Formula & Space group & experiment & Functional & Remark & Result \\
\hline
CaGeO$_3$ perovskite & Pnma & volume 10.32 Å³/atom (diffraction) & r2SCAN & - & volume 10 A^3/atom \\
BeCN$_2$ & Pmc2$_1$ & - & r2SCAN & - & density 3.32 g/cm^3; formation energy ΔE$_{cp}$ relative to the most competing phases 191 meV atom⁻¹; cohesion energy 5.65 eV/atom \\
RbK3S2 & Pn-3m & - & HSE06 & - & computed band gap 3.1 eV \\
LaFe$_3$Si$_2$ & P6/mmm & - & r2SCAN & - & largest atomic magnetic moment 2.43 μB; volume magnetization μ$_{0M}$ 0.00 T; modulus of the electron spin polarization P(E$_F$) 0.0 %; energy gain of the FM state over the most stable alternative spin configuration -96 meV per magnetic atom \\
LiGeI$_3$ & R3m & - & r2SCAN+D4 & - & computed isolated monolayer bandgap 1.88 eV \\
spinel CdCr$_2$S$_4$ & Fd$\bar{3}$m & electronic permittivity 7.84 (spinel, 300 K) & PBEsol+U & - & ion-clamped dielectric constant 9.35; minimum optical phonon frequency at q = 0 95 cm⁻¹; maximum zone-center phonon frequency with LO-TO splitting 380 cm⁻¹ \\
LiLu$_3$O$_5$ & P$\bar{1}$ & - & r2SCAN & - & computed band gap 4.7 eV \\
Ni$_5$Al$_3$ & Cmmm & - & PBE & - & E$_{form}$ -0.6 eV/atom \\
NaHF$_2$ & Fdd2 & NaHF2 (R-3m): volume 11.98 Å³/atom (diffraction) & PBE & - & volume 15 A^3/atom \\
CrHfN$_2$ & I4$_1$/amd & - & r2SCAN & - & E$_{form}$ -1.4 eV/atom \\
LiAlSi$_2$N$_4$ & I$\bar{4}$ & - & r2SCAN & - & modulus of elasticity in shear 133.7 GPa; E 329 GPa \\
ScCrS$_3$ & R3c & - & r2SCAN & - & largest atomic magnetic moment 2.77 μB; volume magnetization μ$_{0M}$ 0.37 T; energy gain of the FM state over the most stable alternative spin configuration 8 meV per magnetic atom \\
BaReO$_4$Cl & Pmn2$_1$ & - & r2SCAN+rVV10 & - & net spin moment 0.0 μB per atom \\
CsHTeO$_3$ & P1 & - & r2SCANh & - & computed direct band gap 4.90 eV; density 4.22 g/cm^3; formation energy ΔE$_{cp}$ relative to the most competing phases 67 meV atom⁻¹ \\
EuGa$_2$H$_8$ & I$\bar{4}$ & - & HSE06 & - & E$_{form}$ -0.2 eV/atom \\
B2 HfIr & - & - & r2SCAN & - & volume 17 A^3/atom \\
SrEuBe$_2$Si$_2$ & P$\bar{3}$m1 & - & r2SCAN & - & largest atomic magnetic moment 6.72 μB; volume magnetization μ$_{0M}$ 0.67 T; modulus of the electron spin polarization P(E$_F$) 87 %; energy gain of the FM state over the most stable alternative spin configuration 3 meV per magnetic atom \\
YbHgSn & P6$_3$mc & - & HSE06 & - & computed band gap 0.0 eV \\
Li4Ta5Os4Al3 & I-42m & - & PBE & - & E$_{form}$ -0.3 eV/atom \\
LiErS$_2$ & R$\bar{3}$m & - & r2SCAN+rVV10 & - & E$_{form}$ -2.2 eV/atom \\
RbSmTe$_2$ & R$\bar{3}$m & - & r2SCAN+rVV10 & 4f moments left out & net spin moment 0.0 μB per atom \\
NaCuMnTe2 & P63/mmc & - & r2SCAN & - & E$_{form}$ -0.6 eV/atom \\
tapiolite FeTa$_2$O$_6$ & - & - & r2SCAN+U & - & B$_0$ 206 GPa \\
MS2-LiB & - & - & PBE & - & E$_{form}$ -0.2 eV/atom \\
TlPbCuO$_2$ & P$\bar{1}$ & - & r2SCAN+rVV10 & - & density 8.72 g/cm^3; formation energy ΔE$_{cp}$ relative to the most competing phases 55 meV atom⁻¹; cohesion energy 3.88 eV/atom \\
Sr$_2$PbI$_6$ & R$\bar{3}$m & - & HSE06 & - & computed direct band gap 3.20 eV \\
Ca$_3$Cu$_2$Zn$_2$P$_4$ & P$\bar{3}$m1 & - & r2SCAN+rVV10 & - & net spin moment 0.0 μB per atom \\
Au$_2$WSe$_4$ & I$\bar{4}$2m & - & r2SCAN+rVV10 & - & volume 26 A^3/atom \\
half-Heusler HfCoSb & - & - & HSE06 & - & computed band gap 1.5 eV \\
SrLuO2F & P-3m1 & - & DD-r2SCANH with spin-orbit coupling & - & energy by which the lowest direct gap exceeds the band gap with the DD-r2SCANH functional 0.05 eV \\
NbSeI$_3$ & P2/c & - & r2SCAN+D4 & - & E$_{form}$ -0.6 eV/atom \\
LuHfTaB$_6$ & P$\bar{6}$m2 & - & r2SCAN & - & density 11.23 g/cm^3; cohesion energy 7.12 eV/atom; density of states at the Fermi level 0.09 per eV per atom \\